Simulation summary

At the r2SCAN+U level, NaGdTiGeO6 (P21, #4) shows an atomic volume of 10.8 Å³ per atom. At the r2SCAN meta-GGA level, CoMnO3 (C2/m) shows an atomic volume of 10.2 Å³ per atom. According to r2SCAN+rVV10, Cs3TlF4 (I4/mmm, #139) has an atomic volume of 25.0 Å³ per atom. According to r2SCAN meta-GGA, defect antifluorite Li6CoO4 has an atomic volume of 8.8 Å³ per atom. According to r2SCAN+rVV10, CuAs2O4 (P42/mbc) has an atomic volume of 14.4 Å³ per atom. When it is measured, the volume is 14.69 Å³/atom (diffraction). At the DFT (PBE) level, RbZnAs (P63/mmc, #194) shows an atomic volume of 29.4 Å³ per atom. At the r2SCAN meta-GGA level, KCrN2H2 (R-3m, #166) shows an atomic volume of 9.9 Å³ per atom. At the r2SCAN+rVV10 level, Th4Sb3 (I-43d, #220) shows an atomic volume of 30.5 Å³ per atom.